When orthorhombic RhSb (Pnma) (NM calculation) is calculated with r2SCAN+rVV10, the volume is 19 A^3/atom. In experiments on RhSb (Pnma), the volume is 18.23 Å³/atom (diffraction). When tetragonal Zn$_{3}$Fe$_{2}$SiS$_{8}$ (P$\bar{4}$) is calculated with r²SCAN, the largest atomic magnetic moment is 3.43 Bohr magnetons, the J$_{s}$ is 0.00 T and the ferromagnetic stabilization energy relative to the lowest competing magnetic order is -477 meV per magnetic atom. We ran r²SCAN on monoclinic CaAgTe$_{2}$ (C2) and found that its formation energy is -1.0 eV/atom. We ran GGA-PBEsol on the (111) surface of Mo4CH2 (Pbam) and found that its work function is 4.3 eV. We ran r2SCAN+rVV10 on Sn3MoO6 (P-1) and found that its mass density is 6.26 g/cm3, its energy relative to competing phases is 59 meV per atom and its E$_{coh}$ is 5.11 eV/atom. When trigonal Ba$_{2}$Ag$_{2}$PbBi$_{2}$Te$_{4}$ (P$\bar{3}$m1) is calculated with r2SCAN+rVV10, the mass density is 6.83 g/cm3, the energy relative to competing phases is 80 meV per atom, the E$_{coh}$ is 3.46 eV/atom and the total DOS at the Fermi energy is 0.04 per eV per atom. We ran r2SCAN+rVV10 on gadolinium zirconium oxide (GdZrO4) (Pbam, no. 55) and found that its formation energy is -3.5 eV/atom. We ran r2SCAN+rVV10 on Y3SbO7 (Amm2) and found that its formation energy is -3.3 eV/atom. When tetragonal Cu$_{2}$Au$_{2}$O$_{5}$ (I4$_{1}$/a) is calculated with r2SCAN+U, the largest atomic magnetic moment is 0.64 Bohr magnetons, the J$_{s}$ is 0.22 T and the ferromagnetic stabilization energy relative to the lowest competing magnetic order is 2.5 meV per magnetic atom. When orthorhombic SrSnC (Ama2) is calculated with r²SCAN, the net magnetic moment μ is 0.0 μB/atom. When monoclinic Na$_{10}$Ni$_{7}$Al$_{12}$O$_{36}$ (C2) is calculated with r²SCAN, the formation energy is -2.3 eV/atom. When tetragonal K$_{2}$Zn$_{3}$Po$_{4}$ (P4$_{2}$/mcm) (NM calculation) is calculated with r²SCAN, the volume is 34 A^3/atom. When tetragonal LaYH$_{4}$ (P4/mmm) is calculated with r²SCAN, the mass density is 4.80 g/cm3, the energy relative to competing phases is 12 meV per atom, the E$_{coh}$ is 3.65 eV/atom and the total DOS at the Fermi energy is 0.26 per eV per atom. When monoclinic MoMn$_{3}$As$_{3}$ (C2/m) is calculated with r2SCAN+rVV10 (remark: the magnetic order is undecided), the net magnetic moment μ is 0.0 μB/atom. We ran r²SCAN on orthorhombic Mn$_{3}$IrAl (P2$_{1}$2$_{1}$2$_{1}$) and found that its mass density is 8.69 g/cm3, its energy relative to competing phases is -22 meV per atom, its E$_{coh}$ is 4.54 eV/atom and its total DOS at the Fermi energy is 0.22 per eV per atom. We ran r2SCAN+rVV10 on tetragonal GeSb$_{2}$S$_{7}$ (P$\bar{4}$2$_{1}$m) and found that its volume is 29 A^3/atom.